{"compound": "Ta2WVS8 (tantalum tungsten vanadium sulfide)", "space_group": "Pmm2, no. 25", "system": "Te_S (next to 1 Ta and 2 V), 1 in 16", "method": "GGA-PBEsol", "DOS within ~0.4 eV of EF [states/eV per atom]": 0.473, "spin polarisation near the Fermi level [%]": -6.44, "net spin magnetisation per cell [Bohr magnetons]": 2.562, "largest local spin magnetic moment μ_spin [Bohr magnetons]": 1.063}
{"compound": "Y2PdAg intermetallic", "space_group": "P4/mmm, no. 123", "system": "(110) surface plane, 14.9 Å film", "method": "r²SCAN", "average distance from each atom to its closest neighbor [angstrom]": 2.946, "height difference between the highest and lowest nuclei in the film [angstrom]": 12.59, "closest atom–atom distance [angstrom]": 2.830}
{"compound": "ZnSrC2O6", "space_group": "R-3, no. 148", "system": "S_O, 4.17% S", "method": "GGA-PBEsol", "calculated maximum gap around the Fermi energy [eV]": 3.369, "calculated occupied-unoccupied gap [eV]": 3.369}
{"compound": "GaAl3P2As2", "space_group": "P3m1", "system": "(11-20) surface, 5.9 Å film", "method": "DFT-LDA", "conduction band minimum below the vacuum level [eV]": 4.61}
{"compound": "Nb3Au intermetallic", "space_group": "Pm-3n, no. 223", "method": "BEEF-vdW", "DOS within ~0.4 eV of EF [states/eV per atom]": 1.186}
{"compound": "Fe6Ga2B", "space_group": "P-62m", "method": "HSE", "calculated VBM–CBM gap [eV]": 0.00}
{"compound": "Fe3Pt2Ni5", "space_group": "P4/mmm", "method": "SOGGA", "DOS within ~0.4 eV of EF [states/eV per atom]": 1.141, "spin polarisation near the Fermi level [%]": -39.22, "largest local spin magnetic moment μ_spin [Bohr magnetons]": 2.712}
{"compound": "SnBiSe3", "space_group": "R-3", "method": "HSE06+D3(BJ)", "calculated VBM–CBM gap [eV]": 0.55}
{"compound": "CaTi2O4-type iron(II) chromite", "system": "V_Cr[0], 42-atom cell", "method": "HSEsol", "calculated maximum gap around the Fermi energy [eV]": 0.697, "calculated occupied-unoccupied gap [eV]": 0.560, "net spin magnetisation per cell [Bohr magnetons]": 4, "largest local spin magnetic moment μ_spin [Bohr magnetons]": 4.118, "experiment": "undoped FeCr2O4 (Fddd): band gap 2.5 eV (single crystal, 10 K, optical conductivity onset from reflectivity)"}
{"compound": "copper germanium sulfide", "space_group": "Imm2, no. 44", "method": "r²SCAN", "DOS within ~0.4 eV of EF [states/eV per atom]": 0.111}
{"compound": "Y5HfP6", "space_group": "C2/m", "system": "As substituting for P (site 1 of 2), 1 in 18", "method": "MS-B86bl", "remark": "doubtful: it includes the strain energy of another functional's geometry", "substitution energy [eV]": 0.27}
{"compound": "Ru2Ni3Cu2 intermetallic", "space_group": "R-3m, no. 166", "system": "(11-20) surface plane, 6.5 Å film", "method": "r²SCAN", "surface energy per unit area [J/m²]": 2.29}